First-principles data

1. Mg2AlSbN4 [Pmn21]: PET-OMat-S+D3(BJ) (machine-learned potential) volume 12.5 Å³ per atom
2. AuCl3 [P2_1/c, #14], +2.25% biaxial strain in the (001) plane: PET-MAD-S 1.6+D3(BJ) (machine-learned potential) volume 26.1 Å³ per atom; vs experimental value: unstrained AuCl3 (P21/c): volume 26.81 Å³/atom (diffraction)
3. Y4AsP2Sb [Imma, #74], Imma order with 46% unlike pairs: MACE-MPA-0 (machine-learned potential) volume 25.0 Å³ per atom
4. Bi4Ga2MgSrBa [Cm, #8]: DFT (r2SCAN) volume 31.2 Å³ per atom
5. Al5P2AsSb2 [Imm2, #44]: DFT-PBEsol (remark: doubtful: it relaxed to a cell whose proportions differ from the given one's by over 8%) volume 24.2 Å³ per atom
6. In2Ge2S7 [Fd-3m], at 6 GPa: SOGGA volume 18.8 Å³ per atom
7. Al8AsPS4 [Amm2, #38]: DFT-PBEsol volume 19.7 Å³ per atom
8. PtPd8Fe2 [C2/m, #12]: DFT (r2SCAN) volume 14.6 Å³ per atom
9. SrMg2Ag4 [I4/mmm], +2% uniaxial strain along [110]: DFT (r2SCAN) volume 21.4 Å³ per atom
10. CTe2 [P4_2/mnm, #136]: r²SCAN+D3(BJ) volume 36.4 Å³ per atom
11. B20 CoGe [P213], +0.75% biaxial strain in the (111) plane: PET-OMat-S (machine-learned potential) volume 12.6 Å³ per atom
12. RuO4 [I-42m]: rev-vdW-DF2 volume 15.7 Å³ per atom
13. Ti3Te [Pm-3n, #223]: DFT (r2SCAN) volume 17.4 Å³ per atom
14. monoclinic TaBiBa2O6: PET-MAD-S 1.6 (machine-learned potential) volume 15.7 Å³ per atom
15. PbAlTi4C2 [P-6m2, #187]: rVV10 volume 15.1 Å³ per atom
16. gurimite (V2Ba3O8): DFT (r2SCAN) volume 15.9 Å³ per atom; vs experimental value: volume 15.88 Å³/atom (diffraction)
17. Pt2TiTa [P4/mmm, #123]: DFT-PBEsol volume 15.9 Å³ per atom
18. In7Te [Fm-3m, #225], +0.8% uniaxial strain along [111]: DFT-PBEsol (remark: doubtful: the k-mesh, or the interpolation on it, may be too coarse) volume 26.8 Å³ per atom
19. LaAl5Sr4 [P4/mmm, #123]: MACE-MPA-0 (machine-learned potential) volume 29.6 Å³ per atom
20. Ir4Mg2SrSi4 [I-42m, #121], at 5 GPa: DFT (r2SCAN) volume 17.4 Å³ per atom
21. Al2Mg6Sr [P4/mmm, #123], +1.5% biaxial strain in the (001) plane: PET-OMAD-S (machine-learned potential) volume 24.1 Å³ per atom
22. InAlW2Se8 [Cm, #8]: DFT (r2SCAN) volume 22.9 Å³ per atom
23. Cu10Au2In3Bi [Pmmm]: MACE-MPA-0 (machine-learned potential) volume 15.7 Å³ per atom
24. Cd2Mg2Cs4Sb3As [Fmm2, #42], at 1.5 GPa: MACE-MPA-0 (machine-learned potential) volume 34.3 Å³ per atom
25. InZn2As2 [I4/mmm, #139]: r²SCAN+SOC volume 21.5 Å³ per atom
26. Hg2Cd2MgSe5 [R3m, #160]: DFT-PBEsol volume 28.1 Å³ per atom
27. ZnCa2NSb [P2_1/m, #11], +0.5% biaxial strain in the (100) plane: optB88-vdW volume 22.2 Å³ per atom
28. Ta3LiO8 [P2_1/c, #14]: DFT-PBEsol volume 11.4 Å³ per atom; vs experimental value: Ta3LiO8 (C2/c): volume 11.41 Å³/atom (diffraction)
29. GaAl4P2As3 [R3m]: DFT (r2SCAN) volume 21.9 Å³ per atom
30. Ti2TaHfO8 [C2/m, #12], +3% biaxial strain in the (001) plane: DFT (r2SCAN) volume 11.6 Å³ per atom
31. B1 TlCl, +2% biaxial strain in the (110) plane: MS2 volume 33.3 Å³ per atom; vs experimental value: unstrained TlCl (Pm-3m): volume 29.68 Å³/atom (diffraction)
32. AlTa3 [P4/mmm, #123]: MACE-MPA-0 (machine-learned potential) volume 17.4 Å³ per atom